rhombohedral Hf4N3(10-17) slab in R3m, rhombohedral by the study of adsorption in HSE06+D4 (starting from r2SCAN's structures) (remark: on one of two sides that nearly tie) -> adsorption energy of H by HSE06+D4 -1.26 eV
trigonal NaGdHgF6 in P3, trigonal by r2SCAN -> bulk modulus 90 GPa
rhombohedral Zr35Ti36FeAl36 in R-3m, rhombohedral, spin-unpolarized by r2SCAN -> formation energy -0.34 eV/atom
monoclinic NdTh2Pd2Si4 in C2/m, monoclinic by r2SCAN -> volume 21.1 Å³/atom
SbO(PO4) in C2/c by r2SCAN -> shear modulus 52 GPa, Young's modulus 133 GPa
monoclinic Sr2P2Se6 in P21/c, monoclinic by r2SCAN -> volume 27.4 Å³/atom; vs measured: volume 26.68 Å³/atom (diffraction)
orthorhombic YAg6Zn6 in Immm, orthorhombic by r2SCAN -> density 8.70 g/cm³, energy above competing phases 4 meV/atom, cohesive energy 2.49 eV/atom, states at Fermi level 0.35 per eV per atom
rhombohedral Ti6GeN in R-3m, rhombohedral by r2SCAN -> density 5.10 g/cm³, energy above competing phases 84 meV/atom, cohesive energy 5.31 eV/atom, states at Fermi level 0.44 per eV per atom
monoclinic InAsTe3 in P21/m, monoclinic by r2SCAN+rVV10 -> elongation of the equilibrium shape 1.09, flatness of the equilibrium shape 2.04, share of the equilibrium shape on its main form of face 43 %, mean surface energy of the equilibrium shape 0.277 J/m², formation energy of a 5 nm particle -0.118 eV per atom, sphericity of the equilibrium shape 0.84
monoclinic BiSb3S6(001) slab in P21/m, monoclinic by r2SCAN+rVV10 -> surface energy 0.27 J/m2
tetragonal TbFe2B2 in I4/mmm, tetragonal by r2SCAN -> formation energy -0.35 eV/atom
monoclinic Gd2O3 in C2/m by r2SCAN -> bulk modulus 146 GPa; vs measured: bulk modulus 114 GPa (powder, sonic resonance)